[PBE] ZrP2S6 (P4_2/m): density = 2.52 g/cm³, energy above competing phases = 8 meV/atom, cohesive energy = 4.18 eV/atom
[r2SCAN] CdBaLi2As2 (P2/m): density = 5.01 g/cm³, energy above competing phases = 8 meV/atom, cohesive energy = 2.93 eV/atom
[r2SCAN] dittmarite-type KMgPO4·H2O: energy of formation = -2.23 eV/atom
[r2SCAN] V3B4 (Immm): net moment = 0.00 μB/atom
[r2SCAN] Mg5N2S2 (R-3m): energy of formation = -1.15 eV/atom
[r2SCAN] Na2ThS3 (C2/m): electronic permittivity by r2SCAN = 4.54
[r2SCAN linear response, mean field] NaFeAs (P4/nmm): mean-field Néel temperature by linear response = 337 K
[r2SCAN] ScMn6GaSn5 (P6mm): net moment = 1.57 μB/atom
[PBEsol] lithium thioantimonate (R3c): volume = 21.1 Å³/atom
[r2SCAN+rVV10] aluminum arsenite (Pnma): bulk modulus = 176 GPa
[HSE06] PtPb2I6 (C2/m): theoretical band gap = 1.84 eV
[PBE] Rh8Ca3B6 (Fmmm): volume = 13.6 Å³/atom; vs experimental value: volume 13.37 Å³/atom (diffraction)
[r2SCAN] Co3Mn5N (P4/mmm): largest atomic moment = 3.14 μB, magnetisation = 1.49 T, size of the spin polarisation at Fermi level = 67 %, lead of parallel spins over the best other order = -47 meV per magnetic atom
[r2SCAN] Rh2O3 (C2/m): net moment = 0.00 μB/atom
[r2SCAN+D4] Nb2LiTe4 (P-3m1): largest atomic moment = 0.20 μB, magnetisation = 0.00 T, size of the spin polarisation at Fermi level = 0.0 %, lead of parallel spins over the best other order = -0.8 meV per magnetic atom
[r2SCAN] W3MgH2 (C2/m): energy of formation = 0.09 eV/atom
[r2SCAN+rVV10] SrMnBeAs2 (P4/nmm): largest atomic moment = 3.75 μB, magnetisation = 0.00 T, lead of parallel spins over the best other order = -499 meV per magnetic atom
[PBEsol] ZnLaCsTe3 (Cmcm): density = 5.30 g/cm³; vs experimental value: density 5.248 g/cm³ (orthorhombic, 153 K, calculated from X-ray cell)
[r2SCAN+U] TiAlAc2O6 (Cmmm): largest atomic moment = 0.65 μB, magnetisation = 0.00 T, lead of parallel spins over the best other order = -27 meV per magnetic atom
[PBE] TbSI (Cmcm): volume = 41.0 Å³/atom
[r2SCAN+rVV10] InPdMg (I4mm): net moment = 0.00 μB/atom
[r2SCAN+U] K2MnO2 (I4/mmm): energy of formation = -1.50 eV/atom
[r2SCAN+rVV10] NiSnO4H2 (P2_1): energy of formation = -1.43 eV/atom
[r2SCAN] NbRuSi (Ima2): energy of formation = -0.71 eV/atom